First-principles data

According to PET-OMat-S (machine-learned potential), B₃AlAs₄ in Amm2, orthorhombic has a bulk modulus B_0 of 103 GPa.
According to HSE06@PBE, CaWO₄ in I4₁/a, tetragonal has a calculated lowest direct bandgap of 5.907 eV.
At the MACE-MPA-0 (machine-learned potential) level, Sr3MgFe2O9 in P-3m1 (-3% biaxial strain in the (0001) plane) shows an energy difference ΔE with respect to the unstrained lattice of 16.99 meV per atom and a mean in-plane stress σ_∥ (positive = tensile) of -7.729 GPa.
At the MACE-MPA-0 (machine-learned potential) level, Ru5Co2Ni in R-3m shows a bulk modulus B_0 of 245 GPa.
At the DFT-r2SCAN level, MnAu₃Mg in P2₁/m, monoclinic (cell parameters taken from MnAu₃Al) shows an avg. NN distance r_NN of 2.731 Å and a mean distance d_avg of the 12 nearest atoms from the Mg site of 2.875 Å.
At the SevenNet-0+D3(BJ) (machine-learned potential) level, NaSnPO₅ in C2/c, monoclinic (remark: without LO-TO splitting) shows a maximum zone-center phonon frequency (no LO-TO splitting) of 1009 cm^-1.
According to DFT-PBEsol, hcp Ti (+1% (112̄0) biaxial strain) has an electronic density of states near the Fermi level (within about 0.2 eV) of 1.160 states/eV per atom, a Fermi-surface average of v_F of 2.525 10⁵ m/s, an energy difference ΔE with respect to the unstrained lattice of 1.616 meV per atom and a mean in-plane stress σ_∥ (positive = tensile) of 1.897 GPa.
According to HSE06+D3, C₁₀H₈N₆ in P2₁/c, monoclinic has a cell parameter a of 7.122 Å, a lattice parameter b of 5.152 Å, a c-axis lattice parameter of 13.27 Å, a crystallographic density D_x of 1.471 g/cm3, an avg. NN distance r_NN of 1.158 Å and an angle β between the conventional lattice vectors a and c of 100.2 °. Measurements on it find a = 7.104, b = 5.259, c = 13.421 Å (single crystal, 288 K, single-crystal X-ray diffraction, on the paper's own axes).
At the PET-OMat-S (machine-learned potential) level, Co₂Se₃ in P2₁/m, monoclinic (+1% [001] uniaxial strain, lateral dimensions fixed) shows an energy difference ΔE with respect to the unstrained lattice of 0.451 meV per atom and a uniaxial stress σ (positive in tension) of 0.812 GPa.
At the DFT-r2SCAN level, TiMo5Ir2 in P-4m2 (+1.5% uniaxial strain along [100]) shows a cell volume per atom of 15.5 A^3/atom.
At the TASK level, ordered AuIn₀.₅Al₀.₅S₀.₅Se₁.₅ in P1, triclinic shows a threshold energy for strong absorption (10 per micrometer) of 3.431 eV, a R(589 nm) of 19.16 %, a 589 nm refractive index of 2.557, an imaginary refractive index (589 nm) of 0.000, a 193 nm refractive index of 2.099 and an imaginary refractive index (193 nm) of 1.656.
According to WC, Hf₃Ru₄Zn in R3̄m, rhombohedral has an electronic density of states near the Fermi level (within about 0.2 eV) of 0.507 states/eV per atom.
According to DFT-PBEsol, Ca2AuO2Cl in R-3m (+2% biaxial strain in the (0001) plane) (remark: doubtful) has a m_h* (harmonic average over directions) of 6.550 mₑ.
According to HSE06+D3, C6H14N4O6 in P21/c (+4.5% biaxial strain in the (100) plane) has a cell parameter a of 4.735 Å, a lattice parameter b of 10.87 Å, a c-axis lattice parameter of 10.63 Å, a crystallographic density D_x of 1.484 g/cm3, an avg. NN distance r_NN of 1.101 Å and a minimum distance from C to its nearest neighbors of 1.087 Å. Experiment gives C6H14N4O6 (P21/c) a = 5.108, b = 10.539, c = 10.223 Å (200 K, X-ray diffraction, on the paper's own axes).
At the PET-MAD-S 1.6 (machine-learned potential) level, ordered NbSe₀.₇₅S₁.₂₅ in Cm, monoclinic (50% unlike-species pairs, Cm ordering) (remark: doubtful: it includes the strain energy of another functional's geometry) shows an enthalpy of formation of -1.11 eV/atom.
At the DFT-HSE06 level, Mo₂Ga₂C in P6₃/mmc, hexagonal (uniaxially strained by +1.6% along [0001]) shows a calculated band gap E_g of 0.00 eV. Measurements on unstrained Mo2Ga2C (P63/mmc) find a band gap of 0 eV (metallic, no gap).
According to PET-OMat-S (machine-learned potential), Cd2Pb in Fm-3m has a cell volume per atom of 30.7 A^3/atom.
According to mTASK, Gd3Ga5O12 in Ia-3d has a largest atomic spin magnetic moment of 6.774 μB.
According to SevenNet-0 (machine-learned potential), ordered In₀.₈Ga₀.₂P₀.₂As₀.₈ in Imm2, orthorhombic has an enthalpy of formation of -0.24 eV/atom.
According to DFT-PBEsol, CdGd₃O in R3̄m, rhombohedral (uniaxially strained by -1% along [0001]) has a cell volume per atom of 21.6 A^3/atom.
According to GAM, KYbBr₃ in Pm3̄m, cubic (+1.5% (111) biaxial strain) (remark: doubtful) has a m_h* (harmonic average over directions) of 1.497 mₑ.
According to PET-MAD-S 1.6 (machine-learned potential), Pd₄Ag₂Au₃ in Immm, orthorhombic has a Voigt–Reuss–Hill shear modulus of 37.05 GPa, a VRH-averaged elastic modulus E of 101.4 GPa, a Poisson's ratio (Hill) of 0.368, an isotropic aggregate V_P of 3.575 km/s, a S-wave velocity of the polycrystalline material of 1.633 km/s and a Debye temperature from elastic constants of 215.8 K.
According to MACE-MPA-0+D3(BJ) (machine-learned potential), YBiCu₂Te₄ in P2/m, monoclinic has an enthalpy of formation of -0.45 eV/atom.
At the PET-OMat-S (machine-learned potential) level, BaAuSn in Pnma shows an enthalpy of formation of -0.69 eV/atom.
According to MACE-MPA-0 (machine-learned potential), ordered BaCd₂Si₁.₅Ge₀.₅O₇ in Pm, monoclinic has a cell volume per atom of 16.8 A^3/atom.
According to DFT-PBEsol, LaB₆ in Pm3̄m, cubic has a cell volume per atom of 10.1 A^3/atom. When it is measured, the volume is 10.26 Å³/atom (diffraction).
According to DFT (LDA), Bi₂Te₃ in P3̄m1, trigonal (+2% (0001) biaxial strain) has an average electron effective mass of 0.10 mₑ. When unstrained Bi2Te3 (tetradymite, R-3m) is measured, the electron mass is 0.58 m_e (density-of-states).
According to SCAN+rVV10, CsSbF₄ in C2, monoclinic has an average electron effective mass of 1.28 mₑ.
According to DFT-r2SCAN, Ta₆V₂Pt in Immm, orthorhombic has a cell volume per atom of 16.7 A^3/atom.
At the DFT-HSE06 level, Ta₇Pd₆ in R3̄m, rhombohedral (cell parameters taken from Ta₇Ni₆) shows an electronic density of states near the Fermi level (within about 0.4 eV) of 0.610 states/eV per atom.
At the DFT-r2SCAN level, FeCoIn in I4mm, tetragonal (remark: without LO-TO splitting) shows a maximum zone-center phonon frequency (no LO-TO splitting) of 267 cm^-1.
At the rVV10 level, Co₂Cu₃ in R3̄m, rhombohedral shows an enthalpy of formation of 0.05 eV/atom.